{"formula": "α-PbO", "sg": "P4/nmm", "measured": "band gap 1.94 eV (300 K, optical absorption)", "xc": "HSE06+D3", "calculated E_gap [eV]": 1.8}
{"formula": "BaSb3", "sg": "C2/m, No. 12", "xc": "r2SCAN+rVV10", "calculated E_gap [eV]": 0.0}
{"formula": "BiSeCl", "sg": "Pnma, No. 62", "xc": "r2SCAN+rVV10", "calculated E_gap [eV]": 1.6}
{"formula": "AgLuTe2", "sg": "P-4n2, No. 118", "xc": "HSE06 hybrid DFT", "calculated E_gap [eV]": 0.9}
{"formula": "Au2BrCl", "sg": "I41md, No. 109", "xc": "r2SCAN+rVV10", "calculated E_gap [eV]": 1.9}
{"formula": "CaSnN2", "sg": "Pna21, No. 33", "measured": "CaSnN2 (R-3m): band gap 2.3 eV (UV-vis diffuse reflectance)", "xc": "HSE06 hybrid DFT", "calculated E_gap [eV]": 2.5}
{"formula": "RbNaBaH4", "sg": "I4mm, No. 107", "xc": "r2SCAN meta-GGA", "calculated E_gap [eV]": 3.7}
{"formula": "rock salt SnSb", "measured": "SnSb (phase not stated): band gap 0 eV (a metal, no gap)", "xc": "vdW-DF-cx", "calculated E_gap [eV]": 0.0}
{"formula": "CsSeCN", "sg": "P4/nmm", "xc": "HSE06 hybrid DFT", "calculated E_gap [eV]": 4.7}
{"formula": "KAlSiTe4", "sg": "P4/nbm, No. 125", "xc": "r2SCAN+rVV10", "calculated E_gap [eV]": 1.1}
{"formula": "epsilon-GaSe", "measured": "band gap 2.0 eV (300 K)", "xc": "HSE06 hybrid DFT", "calculated E_gap [eV]": 1.6}
{"formula": "BeTiO3", "sg": "Cmcm, No. 63", "xc": "an optimally tuned hybrid", "calculated E_gap [eV]": 4.3}
{"formula": "KSn2Br5", "sg": "I4/mcm", "xc": "HSE06 hybrid DFT", "calculated E_gap [eV]": 3.0}
{"formula": "V2O5", "sg": "P4/n, No. 85", "measured": "V2O5 (Pmmn): band gap 2.17 eV", "xc": "r2SCAN+rVV10", "calculated E_gap [eV]": 1.6}
{"formula": "RbGeF3", "sg": "P21/m, No. 11", "xc": "HSE06 hybrid DFT", "calculated E_gap [eV]": 4.6}
{"formula": "LiTlHPO3", "sg": "C2", "xc": "HSE06 hybrid DFT", "calculated E_gap [eV]": 5.1}
{"formula": "LuOs3B", "sg": "Pm-3m", "xc": "r2SCAN meta-GGA", "calculated E_gap [eV]": 0.0}
{"formula": "AgInGeSe4", "sg": "Pnma, No. 62", "measured": "AgInGeSe4 (tetragonal): band gap 1.58 eV", "xc": "r2SCAN meta-GGA", "calculated E_gap [eV]": 0.0}
{"formula": "Li5OBr3", "sg": "P4/mmm", "xc": "HSE06 hybrid DFT", "calculated E_gap [eV]": 6.0}
{"formula": "TlCuThSe3", "sg": "Cmcm, No. 63", "xc": "HSE06 hybrid DFT", "calculated E_gap [eV]": 2.3}
{"formula": "NbOF3", "sg": "Cmcm, No. 63", "xc": "HSE06 hybrid DFT", "calculated E_gap [eV]": 4.0}
{"formula": "RbBr2Cl", "sg": "Pnma, No. 62", "xc": "HSE06 hybrid DFT", "calculated E_gap [eV]": 3.5}
{"formula": "InAlSb2", "sg": "R3m, No. 160", "case": "start: r²SCAN", "xc": "GW (G0W0 from r2SCAN)", "calculated E_gap [eV]": 1.3}
{"formula": "Tl2In2SeS3", "sg": "P-3m1, No. 164", "measured": "Tl2In2SeS3 (layered, TlInS2 structural analog, C2/c): band gap 2.18 eV (300 K, optical transmission and reflection)", "xc": "HSE06 hybrid DFT", "calculated E_gap [eV]": 1.1}
{"formula": "SrAlO(BO3)", "sg": "Pccn, No. 56", "xc": "DFT (PBEsol)", "calculated E_gap [eV]": 4.8}
{"formula": "CaMgZr2N4", "sg": "R3m, No. 160", "xc": "DD-r2SCANH with spin-orbit coupling", "calculated E_gap [eV]": 1.9}
{"formula": "Ge5Sb2Se8", "sg": "Cm", "xc": "HSE06 hybrid DFT", "calculated E_gap [eV]": 0.5}
{"formula": "α-GaGeTe", "xc": "HSE06 hybrid DFT", "calculated E_gap [eV]": 0.9}
{"formula": "LaBi2O4I", "sg": "P4/mmm, No. 123", "xc": "HSE06 hybrid DFT", "calculated E_gap [eV]": 2.0}
{"formula": "RbIO3", "sg": "Cc, No. 9", "case": "start: r²SCAN", "measured": "RbIO3 (R3m): band gap 4.0 eV (powder)", "xc": "GW (G0W0 from r2SCAN)", "calculated E_gap [eV]": 5.9}
{"formula": "Na4SrSb2", "sg": "R-3m, No. 166", "xc": "HSE06 hybrid DFT", "calculated E_gap [eV]": 1.3}
{"formula": "orthorhombic HgO", "measured": "band gap 2.2 eV (at an unstated temperature)", "xc": "DD-r2SCANH with spin-orbit coupling", "calculated E_gap [eV]": 2.8}